Calculated properties

crystal & symmetry & system & method & remark & result & observed \\
\hline
Pb2Sn4Se3Te3 & P2/m & - & PBEsol & - & cell volume per atom 29.4 A^3/atom & - \\
MgZnHg6SeSTe6 & R3m & +1.5% biaxial strain in the (0001) plane & PBEsol & - & cell volume per atom 32.0 A^3/atom & - \\
Cd$_{2}$CrO$_{6}$P & Cmcm & - & PBE+U & - & cell volume per atom 15.3 A^3/atom & - \\
MoS$_{2}$Se$_{2}$W & P-6m2 & (0001) in-plane biaxial strain of +1.5% & PBE+D3(BJ) & - & E(ε) − E(0) 6.282 meV atom⁻¹; average in-plane stress (tensile positive) 3.672 GPa & - \\
α-PbO2-type titanium dioxide & - & -0.5% uniaxial deformation along [001] & PBEsol0 & - & calculated E$_{gap}$ 4.96 eV & TiO2 (Pbcn): optical gap 3.18 eV (nanostructure, roughly, taken as an indirect gap, at an unstated temperature, by EELS and diffuse reflectance, on a nanocrystalline powder) \\
Co$_{3}$Ge$_{2}$RuSi$_{2}$ & Cm & (001) in-plane biaxial strain of -3% & LDA (VWN) & - & electronic density of states near the Fermi level (within about 0.2 eV) 0.571 states/eV per atom & - \\
FFe$_{2}$N & R-3m & - & MACE-MPA-0 (machine-learned potential) & - & cell volume per atom 13.2 A^3/atom & - \\
Ca$_{2}$O$_{5}$Zn$_{3}$ & Immm & - & PBEsol & - & calculated direct gap E$_{g}$,dir 1.321 eV & - \\
Na2Co3P2Cl2 & C2/c & - & PBEsol & - & D$_{calc}$ 3.939 g/cm^3; average distance from each atom to its closest neighbor 2.367 Å; a 5.251 Å; b-axis lattice constant 24.92 Å; c-axis length 5.244 Å; angle between the a and c axes of the conventional cell 119.1 degrees & - \\
Cl$_{3}$Cu$_{2}$ & R-3c & - & LDA & - & magnetic moment 0.15 μB per atom & - \\
InO$_{3}$Sc & C2/m & - & SevenNet-0+D3(BJ) (machine-learned potential) & - & cell volume per atom 12.8 A^3/atom & - \\
Al$_{3}$GaTi$_{4}$ & Pmmm & (010) in-plane biaxial strain of +1% & PBE & - & calculated E$_{gap}$ 0.00 eV & - \\
Ge$_{5}$N$_{8}$Si & Pm & (001) in-plane biaxial strain of -1.5% & PET-MAD-S 1.6+D3(BJ) (machine-learned potential) & - & E(ε) − E(0) 6.561 meV atom⁻¹; average in-plane stress (tensile positive) -5.942 GPa & - \\
HfO$_{5}$W & Pmc2$_{1}$ & - & rev-vdW-DF2 & - & formation enthalpy -2.62 eV/atom & - \\
MgCd2SSe2 & P-3m1 & - & PBE & doubtful & mean high-frequency relative permittivity 9.033; direction-averaged n(0) 3.005 & - \\
γ′-CFe$_{4}$ & - & - & PBE & - & magnetic moment 1.61 μB per atom & - \\